crystal, symmetry, case, functional, remark, result, observed
Zn2As2O7, C2/c, -, r2SCAN, -, net moment 0.00 μB/atom, -
tetragonal calcium platinum silicide CaPtSi₃, No. 107, -, PBEsol, -, computed band gap 0.00 eV, "band gap 0 eV (a metal, no gap)"
orthorhombic zirconium selenide Zr₂Se, No. 58, -, r2SCAN, -, volume 20.3 Å³/atom, volume 19.91 Å³/atom (diffraction)
monoclinic vanadium iron arsenide VFeAs₂, No. 11, -, r2SCAN, -, volume 15.2 Å³/atom, -
Sr3Ge2O7, I4/mmm, -, the Bethe-Salpeter equation (on r2SCAN's bands), -, binding energy of the lowest singlet exciton by the Bethe-Salpeter equation 0.352 eV; height of the lowest singlet exciton above the lowest triplet 47.5 meV; best-polarised oscillator strength of the first bright exciton 1.5 per nm³; total oscillator strength of the first bright exciton 0.97 per nm³; separation of the lowest singlet from the first that isn't dark 0.000 meV; height of the first bright exciton above the lowest singlet 0.000 meV, -
hexagonal barium palladium arsenide BaPdAs, No. 187, -, r2SCAN, -, computed band gap 0.00 eV, -
monoclinic bismuth selenide BiSe₂, No. 12, -, rev-vdW-DF2, -, net moment 0.00 μB/atom, -
monoclinic CdCu₂GeSe₂S₂, No. 5, -, r2SCAN+rVV10, -, net moment 0.00 μB/atom, -
AlB2, P6/mmm, -, r2SCAN, -, energy of formation -0.04 eV/atom, formation enthalpy -66.94 kJ/mol (298 K)
tetragonal MnCuSr₂O₃S, No. 129, -, r2SCAN, "only rough, in a semimetal", ratio of the second-greatest to the greatest of the three principal plasma energies 1, -
Mg2HgTe3, Imm2, temperature: 300, Boltzmann equation in r2SCAN, -, "mean lattice thermal conductivity in r2SCAN at 300 K 1.91 W/(m K); lattice thermal conductivity in its worst direction at 300 K by the Boltzmann equation in r2SCAN 1.66 W/(m K); ratio of the best direction's lattice thermal conductivity to the worst's at 300 K by the Boltzmann equation in r2SCAN 1.38; mean width of the phonons, as a share of their frequency, at 300 K by the Boltzmann equation in r2SCAN 2.61 %; share of the lattice thermal conductivity that is tunnelling between modes at 300 K by the Boltzmann equation in r2SCAN 3.35 %", -
triclinic Cu₂Zn₃As₄O₁₆, No. 1, -, "AMSET without the carriers' screening of phonons (r2SCAN's bands fitted to HSE06's, with spin-orbit coupling)", -, share of polar phonons in the pure crystal's scattering of electrons at 900 K 81 %; ratio of the best axis's peak power factor with electrons at 900 K by AMSET to the worst axis's at that doping 35.9; peak power factor with electrons at 900 K by AMSET along the best axis 0.8 μW/(cm K²); conductivity with 10¹⁹ electrons per cm³ at 900 K by AMSET 0.00 S/cm; mobility with 10¹⁹ electrons per cm³ at 900 K by AMSET 0.0 cm²/(V s), -
Mg3ZnTe4, P-43m, -, "AMSET without the carriers' screening of phonons (r2SCAN's bands fitted to HSE06's, with spin-orbit coupling)", -, share of polar phonons in the pure crystal's scattering of electrons at 600 K 98 %; ratio of the best axis's peak power factor with electrons at 600 K by AMSET to the worst axis's at that doping 1.0; peak power factor with electrons at 600 K by AMSET along the best axis 6.4 μW/(cm K²); conductivity with 10¹⁹ electrons per cm³ at 600 K by AMSET 92 S/cm; mobility with 10¹⁹ electrons per cm³ at 600 K by AMSET 57 cm²/(V s), -
orthorhombic actinium indium sulfide Ac₃InS₆, No. 36, -, HSE06, -, computed least direct gap 3.46 eV, -
tetragonal sodium zinc indium telluride NaZn₂InTe₄(001) slab, No. 121, -, r2SCAN+rVV10, -, surface energy 0.42 J/m2, -
BaPd3Au2, P6/mmm, -, r2SCAN, -, shear modulus 42 GPa; Young's modulus 111 GPa, -
orthorhombic perovskite InPrO₃, -, -, Boltzmann equation in the hybrid HSE06, -, "share of the lattice thermal conductivity that is tunnelling between modes at 300 K by the Boltzmann equation in HSE06 14.47 %; ratio of the best direction's lattice thermal conductivity to the worst's at 300 K by the Boltzmann equation in HSE06 1.08; lattice thermal conductivity in its worst direction at 300 K by the Boltzmann equation in HSE06 3.30 W/(m K); mean width of the phonons, as a share of their frequency, at 300 K by the Boltzmann equation in HSE06 3.84 %; mean lattice thermal conductivity at 300 K by the Boltzmann equation in HSE06 3.46 W/(m K); mean lattice thermal conductivity in HSE06 at 300 K in grains of 20 nm 1.83 W/(m K)", -
tetragonal zinc nickel oxide ZnNi₂O₄, No. 88, -, r2SCAN, -, energy of formation -1.28 eV/atom, -
tetragonal copper molybdenum oxide Cu₂MoO₄, No. 141, -, r2SCAN+U, -, volume 14.7 Å³/atom, -
orthorhombic intermetallic Au₂ZnAl₂(001) slab, No. 59, -, r2SCAN, -, surface energy 1.05 J/m2, -
tetragonal ordered Mg₀.₅Hg₀.₅SiP₂(110) slab, No. 82, -, r2SCAN+rVV10, -, surface energy 0.95 J/m2, -
tetragonal copper zinc gallium telluride CuZn₂GaTe₄(102) slab, No. 121, -, r2SCAN, -, surface energy 0.36 J/m2, -
trigonal Bi₂Pb₂Te₄S, No. 164, -, strained cells' stresses (r2SCAN+rVV10), -, "longitudinal modulus, as AMSET was given it 63 GPa", -
rhombohedral magnesium iridium oxide Mg₃IrO₆, No. 148, -, HSE06, -, computed least direct gap 1.94 eV; computed band gap with spin-orbit coupling 1.60 eV, -
triclinic bismuth titanium niobium oxide BiTiNbO₆, No. 1, -, r2SCAN, -, lattice thermal conductivity along a at 300 K by the Boltzmann equation in r2SCAN 2.21 W/(m K); lattice thermal conductivity along b at 300 K by the Boltzmann equation in r2SCAN 2.02 W/(m K); lattice thermal conductivity along c at 300 K by the Boltzmann equation in r2SCAN 2.80 W/(m K); free path beyond which half of the heat is carried at 300 K by the Boltzmann equation in r2SCAN 30.8 nm; mean lattice thermal conductivity with one isotope of each element at 300 K by the Boltzmann equation in r2SCAN 2.39 W/(m K); share of the heat-carrying phonons' scattering that is by four-phonon collisions at 300 K by the Boltzmann equation in r2SCAN 11.0 %, -
orthorhombic hafnium nickel phosphide Hf₂Ni₃P₃(102) slab, No. 62, non-spin-polarized, r2SCAN, -, surface energy 1.67 J/m2, -
hexagonal titanium germanide Ti₂Ge, No. 189, -, r2SCAN, -, volume 16.2 Å³/atom, -
Cd4Se3S, Pmn21, (110) surface, r2SCAN+rVV10, -, surface energy 0.45 J/m2, -
hexagonal indium niobium sulfide InNbS₂, No. 187, -, r2SCAN, -, energy of formation -1.01 eV/atom, -
rhombohedral BaSb₃O₆(11-23) slab, No. 148, -, r2SCAN, perhaps lowered by a distortion, surface energy 0.00 J/m2, -
Li4CdIn3, P-4m2, -, r2SCAN+rVV10, -, plasma frequency along a 5.42 eV; plasma frequency along b 5.42 eV; plasma frequency along c 5.38 eV; highest plasma frequency of any direction 5.42 eV, -
monoclinic Cu₂SiTe₂Se(001) slab, No. 9, -, r2SCAN+rVV10, may be polar, surface energy 0.48 J/m2, -